[rVV10] α-Bi₂O₅Se in Aem2, orthorhombic, +1.5% (001) biaxial strain (remark: without LO-TO splitting): highest Γ-point phonon frequency = 741 cm^-1
[DFT-PBEsol] OSc₃ in R3̄c, rhombohedral (remark: without LO-TO splitting): highest Γ-point phonon frequency = 370 cm^-1
[DFT-r2SCAN] AsPRh₃ in I2₁2₁2₁, orthorhombic, +1.6% (100) biaxial strain (remark: without LO-TO splitting): highest Γ-point phonon frequency = 386 cm^-1
[DFT-PBEsol] Si3Ge3N8 in R-3m (remark: without LO-TO splitting): highest Γ-point phonon frequency = 900 cm^-1
[rVV10] In3Ga5Se5S3 in P3m1, +1.5% biaxial strain in the (0001) plane, other dimensions held (remark: without LO-TO splitting): highest Γ-point phonon frequency = 283 cm^-1
[PET-OMAD-S (machine-learned potential)] ordered Sc₀.₅Al₀.₅N in Cmmm, orthorhombic (remark: without LO-TO splitting): highest Γ-point phonon frequency = 667 cm^-1
[DFT (LDA)] rhombohedral Se in R3̄, rhombohedral, P = 4 GPa (remark: without LO-TO splitting): highest Γ-point phonon frequency = 188 cm^-1; vs experiment: Se (chain-structured selenium, P3121) at ambient pressure: highest zone-centre phonon = 236 cm⁻¹ (powder, Raman spectroscopy)
[SevenNet-l3i5 (machine-learned potential)] Sr3InO in Pm-3m, +2% biaxial strain in the (001) plane (remark: without LO-TO splitting): highest Γ-point phonon frequency = 242 cm^-1
[DFT-PBEsol] tetragonal HfO₂, uniaxially strained by +2% along [110], zero transverse strain (remark: without LO-TO splitting): highest Γ-point phonon frequency = 643 cm^-1; vs experiment: unstrained HfO2 (P21/c): highest zone-centre phonon = 773 cm⁻¹ (Raman scattering)
[DFT-PBEsol] ZnCdO2 in P4/mmm, +3.6% uniaxial strain along [001] (remark: without LO-TO splitting): highest Γ-point phonon frequency = 427 cm^-1
[DFT-PBEsol] Ba₂In₂O₅ in P4/mmm, tetragonal (remark: without LO-TO splitting): highest Γ-point phonon frequency = 701 cm^-1
[DFT-HSE06] ordered ZnS₀.₄Se₀.₂Te₀.₄ in Cm, monoclinic, +1% (001) biaxial strain (remark: without LO-TO splitting): highest Γ-point phonon frequency = 302 cm^-1
[DFT-HSE06] AgAuCu₂ in P2/m, monoclinic (remark: without LO-TO splitting): highest Γ-point phonon frequency = 200 cm^-1
[DFT-r2SCAN] ordered In₀.₈Al₀.₂Sb in I4̄m2, tetragonal, +0.75% shear deformation between [110] and [001] (remark: without LO-TO splitting): highest Γ-point phonon frequency = 305 cm^-1
[DFT-PBEsol] MoNi₃ in Pm3̄n, cubic (remark: without LO-TO splitting): highest Γ-point phonon frequency = 414 cm^-1
[DFT-r2SCAN] ordered Mg₀.₂₅Cd₀.₇₅Se₀.₂₅Te₀.₇₅ in R3m, rhombohedral (remark: without LO-TO splitting): highest Γ-point phonon frequency = 256 cm^-1